{"formula": "Sr3SSe2", "sg": "P-3m1", "xc": "PET-MAD-S 1.6+D3(BJ) (machine-learned potential)", "V/N [Å³/atom]": 29.2}
{"formula": "BeO", "sg": "P42/mnm", "case": "at 5 GPa", "expt.": "BeO (P42/mnm) at ambient pressure: volume = 6.97 Å³/atom (diffraction)", "xc": "Tersoff (force field)", "V/N [Å³/atom]": 7.8}
{"formula": "Mg4Si3GeN8", "sg": "P1", "case": "+2.4% uniaxial strain along [010]", "xc": "PET-OMAD-S+D3(BJ) (machine-learned potential)", "V/N [Å³/atom]": 10.8}
{"formula": "TiSiC2", "sg": "No. 160", "case": "uniaxial strain ε = -1% along [0001]", "xc": "r²SCAN", "V/N [Å³/atom]": 11.7}
{"formula": "ordered Cd0.75Hg0.25SbAs0.25P0.75", "sg": "No. 8", "xc": "r²SCAN", "V/N [Å³/atom]": 24.2}
{"formula": "Li2TeBr4I2", "sg": "No. 87", "xc": "MACE-MPA-0 (machine-learned potential)", "V/N [Å³/atom]": 38.3}
{"formula": "V3S2", "sg": "No. 139", "xc": "SCAN+rVV10", "V/N [Å³/atom]": 14.5}
{"formula": "CuSCO3F3", "sg": "R-3", "xc": "rVV10", "V/N [Å³/atom]": 12.7}
{"formula": "ordered CdS0.8Se0.2", "sg": "No. 8", "case": "uniaxial strain ε = +3% along [010]", "xc": "GGA-PBEsol", "V/N [Å³/atom]": 25.5}
{"formula": "Al2Ti", "sg": "No. 194", "expt.": "Al2Ti (Cmmm): volume = 16.09 Å³/atom (diffraction)", "xc": "HSE", "V/N [Å³/atom]": 15.7}
{"formula": "ordered In0.5Ga0.5S0.25Te0.75", "sg": "No. 6", "xc": "r²SCAN+D3(BJ)", "V/N [Å³/atom]": 30.9}
{"formula": "L12 GaFe3", "sg": "No. 221", "expt.": "volume = 12.67 Å³/atom (diffraction)", "xc": "GGA-PBEsol", "V/N [Å³/atom]": 11.6}
{"formula": "Al3BaSi", "sg": "No. 107", "xc": "MS0", "V/N [Å³/atom]": 22.4}
{"formula": "MgCaRb2Sb2", "sg": "No. 115", "xc": "PET-OMat-S (machine-learned potential)", "V/N [Å³/atom]": 38.1}
{"formula": "ordered Sr2SBr0.5Cl1.5", "sg": "No. 8", "xc": "r²SCAN", "V/N [Å³/atom]": 31.0}
{"formula": "AlAsO4 (aluminium arsenate)", "sg": "No. 109", "expt.": "AlAsO4 (P3121): volume = 13.61 Å³/atom (173 K, diffraction)", "xc": "r²SCAN", "V/N [Å³/atom]": 9.0}
{"formula": "Sn2ZrS2Se4", "sg": "No. 156", "xc": "rVV10", "V/N [Å³/atom]": 25.7}
{"formula": "Na3TeF", "sg": "No. 221", "xc": "PET-OMAD-S (machine-learned potential)", "V/N [Å³/atom]": 20.4}
{"formula": "Al2SiSe", "sg": "No. 122", "xc": "r²SCAN", "V/N [Å³/atom]": 23.4}
{"formula": "CuCo3NiTa", "sg": "No. 160", "xc": "MACE-MPA-0 (machine-learned potential)", "V/N [Å³/atom]": 12.2}
{"formula": "AgLuO", "sg": "No. 129", "xc": "GGA-PBEsol", "V/N [Å³/atom]": 16.9}
{"formula": "ordered Zr2.5Ti0.5Si2", "sg": "No. 83", "xc": "LDA", "V/N [Å³/atom]": 17.4}
{"formula": "CaWSe4", "sg": "I41/a", "xc": "PET-OMAD-S (machine-learned potential)", "V/N [Å³/atom]": 26.6}
{"formula": "ThAg2K2S4", "sg": "No. 12", "case": "uniaxial strain ε = -0.8% along [100]", "xc": "SevenNet-0 (machine-learned potential)", "V/N [Å³/atom]": 25.7}